First-principles data

Crystal & Symmetry & System & Functional & Remark & Result & measured \\
\hline
Na₄CaCS & P-6m2 & phosphorus-on-sulfur substitution, sublattice concentration 1/4 & PBEsol & - & a-axis lattice constant 4.478 angstrom; lattice parameter c 8.733 angstrom; average of the 8 shortest interatomic distances from the doping site 2.854 angstrom; relative change in volume per atom 0.754 % & - \\
(001)-oriented Ru₂Al₃ surface & I4/mmm & 7.1 Å thick layer & BLYP & doubtful & DOS near EF (about ±0.2 eV) 0.231 states/eV per atom & - \\
kalsilite (KAlSiO4) & P63 & Fe substituting for Si, 1 in 6 & r2SCAN & - & a-axis lattice constant 5.163 angstrom; lattice parameter c 8.867 angstrom; average of the 4 shortest interatomic distances from the doping site 1.783 angstrom; relative change in volume per atom 1.458 % & - \\
LiSi₂N₃ & Cmc2₁ & indium-on-silicon substitution, sublattice concentration 1/12 & PET-OMat-S (machine-learned potential) & - & substitution energy 5.21 eV & - \\
(110)-oriented L10 NiFe surface & - & 5.3 Å thick layer & PET-OMat-S (machine-learned potential) & - & surface formation energy 2.49 J/m² & - \\
HfSn3S8 & - & sheet & HSE06 & - & theoretical bandgap energy 1.69 eV & - \\
Ba3Si4 & P42/mnm & - & revPBE & doubtful: it includes the strain energy of another functional's geometry & formation enthalpy -0.40 eV/atom & formation enthalpy = -354.9 kJ/mol (powder, Knudsen effusion vapour pressures) \\
Ge2Si4C & Cm & - & PBE & - & DOS near EF (about ±0.4 eV) 0.068 states/eV per atom & - \\
(10-10)-oriented Ta₂NbC₃ surface & P-3m1 & 10.9 Å thick layer & LDA & - & work function Φ 4.47 eV & - \\
LiSrTiH₆ & F-43m & tin-on-titanium substitution, sublattice concentration 1/4 & PBEsol & - & substitution energy 0.48 eV & - \\
(110)-oriented cubic aluminum antimonide surface & - & 8.7 Å thick layer & SevenNet-l3i5+D3(BJ) (machine-learned potential) & - & surface formation energy 0.68 J/m² & - \\
PbSnO₂ & P4/nmm & two-dimensional structure, 4-layer & rev-vdW-DF2 & - & ionisation energy 4.94 eV & - \\
(100)-oriented CdZn₂Te₃ surface & I-4m2 & 11.0 Å thick layer & PBE & - & theoretical bandgap energy 1.54 eV & - \\
RuNiGeSi & P21 & - & PBEsol & - & lowest zone-center optical phonon frequency (negative if imaginary) 112.5 cm^-1 & - \\
barium titanate & Pmm2 & carbon-on-oxygen substitution (site 1 of 3), +1.5% equibiaxial strain parallel to (100), C doping level 5.56% & PBEsol & - & net spin magnetisation per cell 2 μB; largest local magnetic moment (spin contribution) 0.686 μB & - \\
(110)-oriented YHg surface & Pm-3m & 15.6 Å thick layer & r2SCAN & - & work function Φ 3.59 eV & - \\
wurtzite CdS & P63mc & neutral Cd vacancy, 36-atom cell & PBE+D3(BJ) & doubtful: the moment doesn't fit the electron count, so bands are partly filled on this k-mesh & net spin magnetisation per cell 1.25 μB; largest local magnetic moment (spin contribution) 0.247 μB & - \\
(010)-oriented HfTiSi₄ surface & Amm2 & 5.4 Å thick layer & PBEsol & - & DOS near EF (about ±0.2 eV) 0.822 states/eV per atom & - \\
(11-20)-oriented ZnGeCSe surface & R3m & 3.5 Å thick layer & PET-OMAD-S (machine-learned potential) & - & surface formation energy 0.51 J/m² & - \\
Sb2Se2Te & - & neutral Se vacancy (3-fold site) in a sheet, under -1.5% of biaxial strain in its plane, 35-atom cell & PBE & - & height difference Δz between the highest and lowest atoms 7.080 angstrom; average outward displacement of the defect's nearest neighbors -0.098 angstrom; max. displacement of host atoms 0.129 angstrom & - \\
(10-10)-oriented ZrTi₂N₃ surface & P-3m1 & 10.7 Å thick layer & PBE & - & surface formation energy 2.48 J/m² & - \\
gallium arsenide & - & (10-10) surface slab, ca. 10 Å thick, outermost arsenic exchanged for phosphorus & PBE & - & ionisation energy 5.18 eV & - \\
rhombohedral Al4C3 & R-3m & - & HSE06+D3(BJ) & - & theoretical lowest direct bandgap 2.936 eV & - \\
ZrSnGe₂O₈ & C222 & - & MACE-MPA-0 (machine-learned potential) & - & polycrystalline shear modulus in the Voigt-Reuss-Hill approximation 54.91 GPa; Hill-averaged Young's modulus 147.0 GPa; largest normal-mode wavenumber at the simulation cell's Brillouin-zone center 770.0 cm^-1; alloy formation enthalpy from the I-4m2 parent compounds SnGeO₄ and ZrGeO₄ 14.41 meV/atom; Hill-averaged Poisson ratio 0.338; longitudinal acoustic velocity (polycrystalline average) 6.563 km s⁻¹ & - \\